First-principles data

crystal; space group; method; result; measured
Hf3TiC2Si2; P3m1; DFT (LDA); density of states within about 0.2 eV of the Fermi energy 0.348 states/eV per atom; -
corundum-type Mn2O3; -; r2SCAN+SOC; "density of states within about 0.2 eV of the Fermi energy 0.345 states/eV per atom; largest atomic spin magnetic moment 3.873 μ_B; maximum absolute local orbital moment 0.015 μ_B"; Mn2O3 (Pbca): ordered moment = 4.2 μB (for Mn, 2 K, neutron powder diffraction)
HfCoGe2Si2; R3m; AM05; density of states within about 0.2 eV of the Fermi energy 0.268 states/eV per atom; -
TaRu2Al; I-4m2, no. 119; PBEsol+SOC; density of states within about 0.2 eV of the Fermi energy 0.552 states/eV per atom; -